First-principles data

Rh2Ni3 (space group Immm), +1.5% biaxial strain in the (001) plane by PBEsol (remark: doubtful) => max. atomic spin moment ms 0.239 μ_B
KFeO6I (space group P312), at 5 GPa by LDA+U (remark: doubtful: it relaxed to a cell whose proportions differ from the given one's by over 8%) => max. atomic spin moment ms 3.571 μ_B
TiMnTe4 (space group P-3m1), +3% biaxial strain in the (0001) plane, other dimensions held by HSE06 => max. atomic spin moment ms 3.890 μ_B
BaSrScFeO6 (space group F-43m) by PBEsol => max. atomic spin moment ms 2.218 μ_B
Mn4TaNbO9 (space group P3c1), on the lattice of Mg4TaNbO9 by HSE06 => max. atomic spin moment ms 4.535 μ_B
K3NiO2 (space group P42/mnm) by rSCAN => max. atomic spin moment ms 0.848 μ_B
Fe (space group Fm-3m), +1.5% uniaxial strain along [111] by PBEsol (remark: doubtful) => max. atomic spin moment ms 0.439 μ_B, E_strain 3.899 meV atom⁻¹; vs lab value: unstrained Fe (γ (fcc), Fm-3m): ordered moment 0.7 μB (for Fe, approximate, metastable γ-Fe at low temperature)
BaNi4InO7 (space group F-43m), spins tetrahedral by PBEsol => max. atomic spin moment ms 1.242 μ_B, electronic density of states near the Fermi level (within about 0.4 eV) 0.821 states/eV per atom
Mn2HfWO8 (space group Cmmm) by PBEsol+SOC => max. atomic spin moment ms 3.569 μ_B, largest magnitude of the atomic orbital moment μL 0.036 μ_B
H4CoO2F2 (space group C2/m) by r²SCAN+SOC => max. atomic spin moment ms 2.738 μ_B, largest magnitude of the atomic orbital moment μL 0.106 μ_B
Mn2HfMoO8 (space group Cmmm) by PBEsol+SOC => max. atomic spin moment ms 2.552 μ_B, largest magnitude of the atomic orbital moment μL 0.026 μ_B
Lu2CoCuO6 (space group R-3), on the lattice of La2CoCuO6 by v2-sregTM => max. atomic spin moment ms 0.739 μ_B
MnGeO2 (space group Cmc21), +2% biaxial strain in the (010) plane by r²SCAN+rVV10 => max. atomic spin moment ms 4.390 μ_B, E_strain 4.220 meV atom⁻¹, mean in-plane stress σ∥ (positive = tensile) 2.663 GPa
wolframite-type manganese(II) molybdate by AM05 (remark: not the ground state) => max. atomic spin moment ms 4.281 μ_B
TlMnF6 (space group R-3) by PBEsol+U => max. atomic spin moment ms 3.243 μ_B
Au2Co2TeO6 (space group C2/m), +4.5% biaxial strain in the (010) plane, other dimensions held by r²SCAN => max. atomic spin moment ms 2.683 μ_B, mean in-plane stress σ∥ (positive = tensile) 9.620 GPa
KYNiCl6 (space group P312) by HSE06 => max. atomic spin moment ms 1.617 μ_B
CrSiO3 (space group Pmma), on the lattice of ZnSiO3 by r²SCAN => max. atomic spin moment ms 3.692 μ_B
elpasolite Cs2KCrF6 by r²SCAN+rVV10 => max. atomic spin moment ms 2.546 μ_B
AmOBr, sheet, +1.5% biaxial strain in its plane by LDA+U+SOC => max. atomic spin moment ms 5.696 μ_B, largest magnitude of the atomic orbital moment μL 1.703 μ_B
Mg6MnO8 (space group Fm-3m), -1% uniaxial strain along [001] by r²SCAN => max. atomic spin moment ms 2.654 μ_B
La2NiPtO6 (space group C2/m), spins parallel by PBEsol => max. atomic spin moment ms 1.410 μ_B
RuCuF6 (space group P-31c) by BEEF-vdW => max. atomic spin moment ms 1.727 μ_B
pyrochlore Lu2V2O7 (space group Fd-3m), spins ferromagnetic by HSE12s => max. atomic spin moment ms 1.012 μ_B; vs lab value: Lu2V2O7 (Fd-3m): ordered moment 0.97 μB (powder, for V, 5 K, SQUID saturation moment per V)
C4H8CuN2O4 (space group P21/c) by rVV10 => max. atomic spin moment ms 0.600 μ_B
CdCrF6 (space group R-3) by HSE06 => max. atomic spin moment ms 1.743 μ_B
ScMnAsO (space group P4/nmm), spins up-down-up-down by PBEsol => max. atomic spin moment ms 2.763 μ_B, electronic density of states near the Fermi level (within about 0.4 eV) 0.491 states/eV per atom
Rb2MoOCl5 (space group I4mm) by MGGAC => max. atomic spin moment ms 0.888 μ_B
VCo3Se6 (space group R-3) by PBEsol => max. atomic spin moment ms 1.331 μ_B
CdCr2VO6 (space group R3), R3 order with 12% unlike pairs by HSE06 => max. atomic spin moment ms 2.894 μ_B
RuAg2Cu3 (space group P3m1), +1.2% biaxial strain in the (0001) plane by PBEsol (remark: doubtful) => max. atomic spin moment ms 0.499 μ_B, E_strain 3.814 meV atom⁻¹
NbMn2Te6 (space group C2/m), +0.8% biaxial strain in the (010) plane by HSEsol => max. atomic spin moment ms 3.950 μ_B